First-principles data

Formula  Space group  experiment  Method  V/N [A^3/atom]
PtAu2Cu9  P-3m1, trigonal  -  GGA-PBEsol  12.6
In2SeS  R3m  -  PET-OMat-S+D3(BJ) (machine-learned potential)  27.8
CdZn5S5O  P3m1, trigonal  -  LDA  18.1
SrPbSiGeO6  Pmmm  -  MACE-MPA-0 (machine-learned potential)  11.1
hcp yttrium  -  volume = 33.01 Å³/atom (diffraction)  LDA  30.1
HfTi2Nb3N6  Pmm2  -  GGA-PBE  10.6
Mg6AlSn  P-6m2, hexagonal  -  r²SCAN  21.3
Cd5S3SeTe  R3m, rhombohedral  -  Stillinger-Weber (force field)  27.0
B-α cesium tin iodide  -  CsSnI3 (Pnma): volume = 43.59 Å³/atom (300 K, diffraction)  optB88-vdW  49.8
Mg3ZnCd2O6  Pm, monoclinic  -  MACE-MPA-0 (machine-learned potential)  13.7
beta-tin  I41/amd, tetragonal  volume = 27.05 Å³/atom (diffraction)  GGA-PBEsol  26.7
rock-salt potassium iodide  -  volume = 43.78 Å³/atom (diffraction)  PBE+D3(BJ)  43.1
diamond-cubic germanium  Fd-3m, cubic  volume = 22.63 Å³/atom (diffraction)  GGA-PBE  24.7
hexagonal antiperovskite BiBa3N  -  -  SevenNet-0 (machine-learned potential)  35.7
HfZrTi6Si8  Cmmm, orthorhombic  -  MACE-MPA-0 (machine-learned potential)  15.3
WGeSi  I4mm, tetragonal  -  GGA-PBE  14.6
ordered Hf0.5Zr0.5S2  C2/m, monoclinic  -  LDA  20.9
Hf4NiP  P4/mcc  -  GGA-PBEsol  17.4
In2Al2P3As  Cm, monoclinic  -  MACE-MPA-0+D3(BJ) (machine-learned potential)  23.4
Na2ZnGeO4  C2/m, monoclinic  Na2ZnGeO4 (Pc): volume = 13.26 Å³/atom (diffraction)  GGA-PBE  10.8
ordered InSe0.25S0.75  Pm, monoclinic  -  GGA-PBEsol  23.8
Si2GeN4  P21/m, monoclinic  -  GGA-PBEsol  11.1
titanium (Ti)  Fm-3m, cubic  Ti (P63/mmc): volume = 17.66 Å³/atom (diffraction)  GGA-PBEsol  16.7
theta-tantalum nitride  -  volume = 10.78 Å³/atom (diffraction)  GGA-PBEsol  10.7